GGA-PBE gives a neutral Ag vacancy (site 2 of 3) in Ag5CuSn2 (space group Pmm2) (32-atom cell) a mean radial displacement of the defect's first coordination shell (positive outward) of -0.050 angstrom and a largest host-atom relaxation distance of 0.146 angstrom.
r2SCAN+rVV10 predicts that a neutral missing K atom (VK) in vacancy-ordered double perovskite potassium hexabromoosmate (supercell of 36 atoms) has a density of states N(E) averaged over approximately E$_{F}$ ± 0.4 eV of 0.319 states/eV per atom, a spin polarisation in the vicinity of the Fermi level of -97.22 %, a total spin moment m$_{s}$ of the cell of 9 μ_B and a largest local spin magnetic moment μ$_{spin}$ of 1.657 μ_B.
GGA-PBEsol predicts that the (110) surface of L10 iron platinum (5.7 Å thin film) has a largest local spin magnetic moment μ$_{spin}$ of 3.114 μ_B.
optB86b-vdW gives the (100) surface of C38-type manganese aluminum germanide (3.8 Å thin film) (remark: doubtful: it includes the strain energy of another functional's geometry) a surface energy σ of 1.6 J/m^2.
In experiments on Fe (Im-3m), a = 2.866 Å (bcc, powder XRD) and the density is 7870 kg/m³ (at STP). GGA-PBE predicts that bcc iron has a cell parameter a of 2.829 angstrom, a mass per unit volume of 8.189 g cm⁻³, an average nearest-neighbor distance ⟨d$_{NN}$⟩ of 2.450 angstrom and an avg. distance from Fe to its 8 NNs of 2.450 angstrom.
GGA-PBEsol predicts that ordered AlP$_{0.5}$As$_{0.5}$ (space group Cm) has a bulk modulus K of 79 GPa.
GGA-PBEsol predicts that the (111) surface of YSn$_{3}$ (space group Pm$\bar{3}$m) (10.6 Å thin film) (remark: doubtful: it includes the strain energy of another functional's geometry) has a surface energy σ of 0.4 J/m^2.
In experiments on CuInSe2 (I-42d), the ionisation energy is 5.65 eV (single crystal, (011) face, photoelectron spectroscopy). LDA gives the (110) surface of chalcopyrite copper indium diselenide (space group I$\bar{4}$2d) (6.1 Å thin film) an E$_{vac}$ − E$_{VBM}$ of 5.3 eV.
r²SCAN predicts that O-site P (PO) (next to 1 Cd and 3 Zn) in ordered Cd$_{0.5}$Zn$_{0.5}$O (space group R3m) (x_P = 7.14%) (remark: doubtful) has a total spin moment m$_{s}$ of the cell of 1 μ_B.
WC predicts that the (111) surface of cubic Ag2O (space group Pn-3m) (8.1 Å film) has a surface energy σ of 0.7 J/m^2.
GGA-PBEsol gives ordered Cd$_{0.5}$Zn$_{0.5}$Sn$_{0.5}$Ge$_{0.5}$O$_{3}$ (space group R3) (remark: doubtful: it relaxed to a cell whose proportions differ from the given one's by over 8%) a mean atomic volume of 12 Å³/atom.
Experimentally, BeS (F-43m) has a = 4.86 Å (sphalerite, powder) and a density of 2.36 g/cm³ (ZnS type). r²SCAN predicts that B3 beryllium sulfide has a cell parameter a of 4.873 angstrom, a mass per unit volume of 2.358 g cm⁻³, an average nearest-neighbor distance ⟨d$_{NN}$⟩ of 2.110 angstrom and a shortest interatomic distance d$_{min}$ of 2.110 angstrom.
In the lab, Na3Sb (P63/mmc) shows an ionisation energy of 3.1 eV (film, effective photoemission threshold of photocathode). HSE06@PBE gives the (0001) surface of hexagonal sodium antimonide (space group P6$_{3}$/mmc) (4.8 Å thin film) an E$_{vac}$ − E$_{VBM}$ of 3.1 eV.
HSEsol predicts that ordered Li$_{2}$CdSi$_{0.5}$Ge$_{0.5}$O$_{4}$ (space group Pm) has a calculated largest energy gap near the Fermi level of 4.262 eV and a calculated ε(lowest unoccupied) − ε(highest occupied) of 4.262 eV.
SCAN predicts that a slab cut parallel to the (11$\bar{2}$0) plane of ordered In$_{0.5}$Ga$_{0.5}$N (film thickness ~8 Å, plane indexed on the ordered lattice) has a conduction band minimum below the vacuum level of 4.6 eV.
HSE06 gives the (010) surface of GaAl$_{2}$PAs$_{2}$ (space group Imm2) (12.0 Å thin film) a conduction band minimum below the vacuum level of 4.0 eV.